When TiCu₂BeTe₄ [I4̄] is calculated with DFT (PBEsol), the calculated lowest direct band-gap energy E_dir is 0.770 eV.

We ran hybrid DFT (HSE06) on Pb₂ZnCdCs₄ [C2/m] and found that its calculated lowest direct band-gap energy E_dir is 0.659 eV.

When Ruddlesden–Popper Nb₂SrLi₂O₇ [I4/mmm] is calculated with hybrid DFT (HSE06), the calculated lowest direct band-gap energy E_dir is 3.509 eV.

We ran DFT (LDA) on CdZnCu₄Si₂S₄Se₄ [P1] (under uniaxial strain of +0.5% in the [010] direction) and found that its calculated lowest direct band-gap energy E_dir is 0.866 eV.

We ran HSE12s on Na₂Se [Cmcm] (lattice fixed to that of Ag₂Se) and found that its calculated lowest direct band-gap energy E_dir is 2.729 eV.

When SiO₂ [P2₁/c] is calculated with DFT (LDA), the calculated lowest direct band-gap energy E_dir is 5.548 eV. Measurements on SiO2 (P42/mnm) find an optical gap of 8.75 eV (single crystal, 290 K, optical absorption threshold).

We ran OFR2 on Zn₂SeTe [R3m] and found that its calculated lowest direct band-gap energy E_dir is 0.816 eV. In the lab, ZnSe0.5Te0.5 (alloy, F-43m) shows a band gap of 2.3 eV.

We ran GW (G0W0 from r2SCAN) on SnPb₄Se₅ [R3̄m] and found that its calculated lowest direct band-gap energy E_dir is 0.386 eV.

We ran hybrid DFT (HSE06) on Cs₂MgSiTeSe₃ [Cm] and found that its calculated lowest direct band-gap energy E_dir is 3.382 eV, its directionally averaged hole effective mass (harmonic mean) is 0.594 m_0 and its median energy of optical transitions is 6.624 eV.

When CSe [P2₁3] is calculated with DD-r2SCANH, the calculated lowest direct band-gap energy E_dir is 5.820 eV.

When orthorhombic Bi2Se3 [Pnma] (+0.75% biaxial strain in the (001) plane) is calculated with GW (G0W0 from r2SCAN), the calculated lowest direct band-gap energy E_dir is 1.433 eV. Experimentally, unstrained Bi2Se3 (tetradymite, R-3m) has a band gap of 0.27 eV (298 K).

We ran mTASK on delafossite CuYO₂ [R3̄m] (under biaxial strain of -1.2% in the (101̄0) plane) and found that its calculated lowest direct band-gap energy E_dir is 3.762 eV.